Simulation summary

With DFT (PBEsol), we obtain for Mg$_{3}$Al$_{2}$Se$_{6}$ (R3) a K$_{0}$ of 33 GPa.

Calculations on W$_{2}$Re (Cmmm) with GAM yield a cell volume per atom of 15.4 Å³ per atom.

With DFT-LDA, we obtain for B2 SrCd a DOS within ~0.2 eV of E$_{F}$ of 0.661 states/eV per atom and a mean Fermi velocity ⟨v$_{F}$⟩ of 5.826 10⁵ m/s.

With HSE06 hybrid DFT, we obtain for MgZr$_{2}$Ge (P4/mmm) an E$_{f}$ of -0.32 eV per atom.

Calculations on ZrS3 (P21/m) with HSE06+D3 yield a cell parameter a of 5.123 Å, a unit cell dimension b of 3.621 Å, a unit-cell parameter c of 9.162 Å, a ρ of 3.687 g/cc, a ⟨d$_{NN}$⟩ of 2.321 Å and a β angle of the conventional unit cell of 96.68 °. Experimentally, it has a = 5.134, b = 3.636, c = 9.003 Å (powder XRD, on the paper's own axes) and a density of 3.66 g/cm³ (monoclinic, 298 K).

Calculations on magnesium sulphide (P4$_{2}$/mnm) (pressure: 2 GPa) with DFT (PBEsol) yield a cell volume per atom of 22.6 Å³ per atom. In the lab, MgS (Fm-3m) at ambient pressure shows a volume of 17.61 Å³/atom (diffraction).

Calculations on MgCdSn2P4 (I-4) with DFT (PBEsol) yield a hole effective mass (harmonic mean over directions) of 0.201 mₑ, a Voigt–Reuss–Hill shear modulus of 27.71 GPa, a Young's modulus E in the Hill approximation of 72.45 GPa, an elastic modulus C$_{11}$ of 86.77 GPa and an elastic modulus C$_{12}$ of 50.61 GPa.

With DFT (PBEsol), we obtain for CdGa4P4S (R3m) a Debye temperature from elastic constants of 380.0 K.

With r2SCAN meta-GGA, we obtain for Sn$_{3}$GeSi$_{2}$ (P-1) a DOS within ~0.4 eV of E$_{F}$ of 0.061 states/eV per atom, a maximum phonon frequency at Γ (simulation cell) of 407.1 cm^-1 and an E$_{mix}$ (ref. Ge$_{2}$Si and Sn$_{2}$Si, both Imma) of 10.20 meV per atom.

With r2SCAN meta-GGA, we obtain for MnCuP$_{4}$ (P2/m) a lowest zone-center optical phonon frequency (negative if imaginary) of 172.1 cm^-1.

Calculations on In$_{3}$AlP$_{2}$As$_{2}$ (Amm2) with DFT-LDA yield a calculated band gap of 0.35 eV.

Calculations on ScZn$_{2}$Ge (P4/mmm) with SCAN+rVV10 yield a calculated band gap of 0.00 eV.

Calculations on 2H-elemental silicon (-1.5% isotropic strain within the (0001) plane) with PET-OMat-S (machine-learned potential) yield an energy difference ΔE with respect to the unstrained lattice of 6.529 meV per atom and an avg. in-plane stress (+ = tension) of -3.388 GPa.

Calculations on CuHg$_{2}$GaSe$_{2}$S$_{2}$ (P1) with HSE06 hybrid DFT yield a calculated band gap of 0.74 eV.

With DFT (PBEsol), we obtain for thorium nitride fluoride (R-3m) (+2.25% isotropic strain within the (0001) plane) a cell volume per atom of 15.7 Å³ per atom.

With r²SCAN+D3(BJ), we obtain for Sr2NH (P-3m1) a calculated minimum direct band gap of 2.068 eV.

With BLYP, we obtain for Au$_{2}$AgZn (P4/mmm) a DOS within ~0.2 eV of E$_{F}$ of 0.286 states/eV per atom and a mean Fermi velocity ⟨v$_{F}$⟩ of 10.55 10⁵ m/s.

With PBEsol+D3(BJ), we obtain for SrGaP (P4/nmm) a cell volume per atom of 25.0 Å³ per atom.

Calculations on MnNi$_{5}$ (Cmmm) with OFR2 yield a net spin moment of 1.08 μB per atom.

With DFT (PBEsol), we obtain for Ti$_{4}$MoCu$_{3}$ (P4mm) an elastic modulus C$_{33}$ of 209.8 GPa, an elastic modulus C$_{44}$ of 70.87 GPa, a Voigt-Reuss-Hill Poisson ratio ν$_{VRH}$ of 0.343, a longitudinal sound speed in the polycrystalline material of 5.633 km s⁻¹, a polycrystalline shear wave velocity of 2.751 km s⁻¹ and a Debye temperature from elastic constants of 379.6 K.

With DFT (PBEsol), we obtain for V$_{5}$Co (P4/mmm) a K$_{0}$ of 214 GPa.

Calculations on Cs2PtC2 (P-3m1) with rMS-RPBEl yield an E$_{f}$ of -0.05 eV per atom.

Calculations on Cu$_{2}$CdSnTe$_{3}$S (Cm) with WC (remark: doubtful: it includes the strain energy of another functional's geometry) yield an E$_{f}$ of -0.22 eV per atom.

Calculations on chalcopyrite copper gallium selenide (+0.8% strain applied along the [100] axis) with HSE06 hybrid DFT yield a cell volume per atom of 22.2 Å³ per atom. When unstrained CuGaSe2 (I-42d) is measured, the volume is 21.76 Å³/atom (293 K, diffraction).

With HSE06 hybrid DFT, we obtain for SrHfPt2 (P4/mmm) an E$_{f}$ of -1.02 eV per atom.

Calculations on AuMg$_{4}$ (I4/mmm) with MACE-MPA-0 (machine-learned potential) yield an E$_{f}$ of -0.24 eV per atom.

With SevenNet-0 (machine-learned potential), we obtain for LaZrAu2Ge2 (P-3m1) a cell volume per atom of 21.6 Å³ per atom.

Calculations on ordered AlSb$_{0.25}$As$_{0.75}$ (P2$_{1}$) with HSE06 hybrid DFT yield an E$_{f}$ of -0.37 eV per atom.

Calculations on diindium selenide (P-3m1) with HSE03 yield a DOS within ~0.2 eV of E$_{F}$ of 0.266 states/eV per atom and a mean Fermi velocity ⟨v$_{F}$⟩ of 8.265 10⁵ m/s.

Calculations on MoVS$_{2}$Se$_{2}$ (P-6m2) with DFT-LDA yield a calculated band gap of 0.00 eV.

With rVV10, we obtain for ScSbS2F2 (Pmn21) a cell volume per atom of 20.5 Å³ per atom.

Calculations on CaCdAsH (P6$_{3}$mc) (+1.5% [11-20] uniaxial strain, lateral dimensions fixed) with GAM (remark: doubtful) yield a static ε$_{r}$ of 24.9.